CAM-B3LYP predicts that rhombohedral magnesium nitride (space group R$\bar{3}$c) has a calculated E$_{g}$^dir of 5.562 eV. As measured, Mg3N2 (Ia-3) has a band gap of 2.8 eV.
MS0 gives orthorhombic HfTaMo$_{2}$C$_{4}$ (space group Cmmm) an E$_{f}$ of -0.21 eV/atom.
r2SCAN+D3(BJ) gives In4Al2P3Sb3 (space group P3m1) (+1.6% uniaxial strain along [11-20]) an average volume per atom of 28.2 Å³ per atom.
vdW-DF3-opt2 gives Sr2Ag4AlPbGe2 (space group C2) (remark: doubtful: it includes the strain energy of another functional's geometry) an energy of mixing ΔE$_{mix}$ (reference states: SrAg$_{2}$PbGe and SrAg$_{2}$AlGe, both in space group Imm2) of -6.191 meV per atom.
HISS+SOC gives orthorhombic TaNbC (space group Fmmm) (remark: without LO-TO splitting) a highest-frequency Γ mode without LO–TO splitting of 519 1/cm.
HSE06 predicts that hexagonal tungsten monohydride (space group P6$_{3}$/mmc) (-1.5% (0001) biaxial strain) has a lowest zone-center optical phonon frequency (negative if imaginary) of 150.8 1/cm.
PET-MAD-S 1.6 (machine-learned potential) predicts that antiperovskite Sc3InN (space group Pm-3m) (-3% uniaxial strain along [111]) has an E$_{strain}$ of 9.427 meV per atom and a uniaxial stress (+ tensile, − compressive) of -5.799 GPa.
PBEsol gives cubic MgK$_{2}$ZnF$_{6}$ (space group Fm$\bar{3}$m) a lowest zone-center optical phonon frequency (negative if imaginary) of 63.69 1/cm, a direction-averaged optical dielectric constant of 2.240, a directionally averaged long-wavelength refractive index of 1.497 and a birefringence (n$_{e}$ − n$_{o}$) of 0.000.
PET-MAD-S 1.6 (machine-learned potential) predicts that rhombohedral In$_{6}$GaP$_{7}$ (space group R3m) has a compression modulus of 66 GPa.
PBEsol gives orthorhombic MgIrZn (space group Amm2) an electrical resistivity at 300 K of 9.3 uOhm cm.
HSE06 gives SnZrBr6 (space group R-3) a calculated bandgap energy of 2.57 eV.
LDA gives B19 nitinol a DOS within ~0.4 eV of E$_{F}$ of 1.109 states/eV per atom.